Calculated properties

Compound & Space group & System & Theory & Result & measured \\
\hline
Sc$_{3}$As$_{2}$Se & C2/c & - & r2SCAN+rVV10 & density of states N(E) averaged over approximately E$_{F}$ ± 0.4 eV 0.333 states/eV per atom & - \\
NbTi2C3 & P-3m1 & - & HSE12 & density of states N(E) averaged over approximately E$_{F}$ ± 0.2 eV 0.194 states/eV per atom & - \\
Ba$_{2}$Mg$_{2}$Ga (001) surface & C2/c & slab thickness = 11.2 Å & DFT-PBEsol & density of states N(E) averaged over approximately E$_{F}$ ± 0.2 eV 0.901 states/eV per atom & - \\
InGa2Al3P6 & C2 & - & DFT (LDA) & reciprocal of the direction-averaged inverse hole effective mass 0.257 m₀ & - \\
CaZn$_{2}$P$_{2}$ & P$\bar{3}$m1 & - & DFT (r2SCAN) & cell volume per atom 19 Å^3/atom & volume = 19.31 Å³/atom (diffraction) \\
Be$_{3}$Zn$_{3}$SeTe$_{5}$ & P3m1 & I incorporated on the Te sublattice (site 5 of 5), 1/15 substitution & hybrid DFT (HSE06) & computed widest gap in the density of states around E$_{F}$ 2.097 eV; computed energy gap between occupied and unoccupied states 0.000 eV & - \\
MgHf$_{2}$In$_{3}$ (110) surface & P4/mmm & slab thickness = 6.6 Å & DFT (LDA) & vacuum work function 4.2 eV & - \\
In$_{4}$Ga$_{3}$As$_{3}$Sb$_{4}$ & P1 & Te incorporated on the As sublattice (next to 4 In), 1/6 substitution & DFT (r2SCAN) & lattice parameter a 4.424 Å; cell length b 9.885 Å; c 10.80 Å; mean dopant-site bond length (CN = 4) 2.913 Å; relative change in mean atomic volume 2.970 % & - \\